| formula | symmetry | theory | remark | formation energy [eV/atom] | measured |
|---|---|---|---|---|---|
| NbNi3 | R-3m | PBEsol | - | -0.29 | NbNi3 (Pmmn): formation enthalpy -127.2 kJ/mol, or -0.3296 eV/atom (powder, calorimetry) |
| MnRuI6 | C2/m | mBEEF | doubtful: it includes the strain energy of another functional's geometry | -0.34 | - |
| Sc2In3YN6 | P3m1 | LDA | - | -1.32 | - |
| ZnHfO3 | Pnma | PBEsol | - | -2.69 | - |
| In7Bi2 | P-31m | AM05 | doubtful: it includes the strain energy of another functional's geometry | 0.03 | - |
| Ca2WTiO6 | C2/m | r2SCAN | - | -3.00 | - |
| Mg2PSb3 | Cmc21 | PBEsol+D3(BJ) | doubtful: it includes the strain energy of another functional's geometry | 0.10 | - |
| Ga2B6N5P3 | P3m1 | HSE06 | doubtful: it includes the strain energy of another functional's geometry | -0.33 | - |
| Sc2BiSe | R3m | PBEsol | - | -1.15 | - |
| mercury(II) selenide (HgSe) | P6_3/mmc | r2SCAN | - | -0.15 | HgSe (F-43m): formation enthalpy -46 kJ/mol (298 K, thermochemical tables) |
| Sn3GeSi2 | C222 | HSE06 | - | 0.11 | - |
| CoPtPd6Si8 | Pm | r2SCAN | doubtful: it includes the strain energy of another functional's geometry | -0.52 | - |